Simulation summary

When BiInO3 [Pnma] is calculated with HSE06@PBE, the calculated E_gap is 3.47 eV.
When a (010)-oriented surface of SnSiO4 [Cmmm] (film thickness 16.1 Å) is calculated with HSE06@PBE, the calculated E_gap is 3.40 eV.
We ran PBE0@PBE on the (11-20) surface of Mg3SSeTe [P3m1] (6.4 Å film) and found that its calculated E_gap is 3.81 eV.
When the (001) surface of Ni3In2Bi2 [C2/m] (10.5 Å film) is calculated with r2SCAN, the calculated E_gap is 0.00 eV.
When HfZrO4 [I41/a] is calculated with HSE06@PBE, the calculated E_gap is 6.31 eV.
When Sc2InN3 [Immm] is calculated with PBE, the calculated E_gap is 1.14 eV.
We ran HSE06@PBE on Ge3Sn3N8 [Pm] and found that its calculated E_gap is 1.74 eV.
When a (110) film of V2CB (≈8-Å-thick layer, film plane {100} in the underlying cubic frame, outermost V exchanged for Cr) is calculated with PBE, the calculated E_gap is 0.00 eV.
When the (110) surface of Si3C2Ge [C2221] (4.5 Å film) is calculated with HSE03 (remark: doubtful: the gap is so narrow that the bands may be crossed or inverted), the calculated E_gap is 0.09 eV.
When a sheet of CdI2-type NiO2 (2L) is calculated with HSEsol, the calculated E_gap is 2.53 eV.
We ran PBEsol on the (100) surface of InGa2PAs2 [Imm2] (6.1 Å film) and found that its calculated E_gap is 0.34 eV.
When a sheet of SnGeS2 [P2_1/m] (2L) is calculated with LDA, the calculated E_gap is 0.81 eV.
When Ba4Zr3TiO12 [Im-3m] is calculated with HSEsol, the calculated E_gap is 4.12 eV.
Measurements on PbS0.5Se0.5 (alloy, Fm-3m) find a band gap of 0.33 eV (300 K). We ran PBEsol on Pb2SSe [R-3m] and found that its calculated E_gap is 0.37 eV.
We ran HSEsol on TaNb3N4 [Pmm2] and found that its calculated E_gap is 0.00 eV.
In experiments on C (graphene), the band gap is 0.5 eV (monolayer, film, epitaxial layer periodically bonded to SiC substrate, grown at 1360 C; not free-standing graphene, angle-resolved photoemission). When a sheet of C [R-3m] (1L) is calculated with SCC-DFTB+LJ (tight binding), the calculated E_gap is 0.00 eV.
In the lab, Sb2Se3 (Pnma) shows a band gap of 1.2 eV (orthorhombic). When Sb2Se3 [Pnma] is calculated with HSE03, the calculated E_gap is 1.07 eV.
When bulk NbS2 (phase not stated) is measured, the band gap is 0 eV (a metal, no gap). We ran r2SCAN on a sheet of 1T-NbS2 (3L) and found that its calculated E_gap is 0.00 eV.
We ran LDA on the (010) surface of NbWMo [Fmm2] (9.0 Å film) and found that its calculated E_gap is 0.00 eV.
Measurements on TiO2 (phase not stated) find a band gap of 3.2 eV (bulk). When TiO2 [Pnma] is calculated with PBEsol, the calculated E_gap is 3.16 eV.
When a (11-20)-oriented surface of PbSnSeTe [R3m] (film thickness 8.8 Å) is calculated with HSEsol, the calculated E_gap is 1.14 eV.
We ran HSE06@PBE on InGaAlP3 [P3m1] and found that its calculated E_gap is 1.78 eV.
We ran PBE on a (010)-oriented surface of HfZr2N3 [Immm] (film thickness 9.1 Å) and found that its calculated E_gap is 0.00 eV.
When Ba2SnPbTi4O12 [Amm2] is calculated with PBE, the calculated E_gap is 1.68 eV.
We ran PBE+D3(BJ) on CuSe [Pmmn] and found that its calculated E_gap is 0.00 eV.
As measured, GaP (F-43m) has a band gap of 2.26 eV (approximate). We ran GW (G0W0@PBE) on zinc-blende GaP [F-43m] and found that its calculated E_gap is 1.98 eV.
In experiments on bulk SiO2 (quartz, P3121), the band gap is 9.0 eV (approximate). We ran HSE06@PBE on the (0001) surface of α-quartz SiO2 [P3221] (5.5 Å film) and found that its calculated E_gap is 5.43 eV.
We ran PBE on Ta3NbBi4 [C2] and found that its calculated E_gap is 0.00 eV.
When a (10-10) film of ZnO (about 11 Å thick, with Mg for the outermost Zn) is calculated with PBE, the calculated E_gap is 1.24 eV.
In the lab, RuSi0.5Ge0.5 (alloy, P213) shows a band gap of 0.2 eV (electrical transport). When Ru2GeSi [P21] is calculated with HSE03 (remark: doubtful: the step to a band edge, which was taken from another method's bands, may not hold here), the calculated E_gap is 0.46 eV.
Experimentally, In0.5Ga0.5N (alloy, wurtzite, P63mc) has a band gap of 1.75 eV (film, 295 K, optical absorption). When a (11-20)-oriented surface of InGaN2 [P3m1] (film thickness 5.0 Å) is calculated with HSE06@PBE, the calculated E_gap is 1.66 eV.
We ran vdW-DF-cx on a (110)-oriented surface of CoN [F-43m] (film thickness 7.5 Å) and found that its calculated E_gap is 0.00 eV.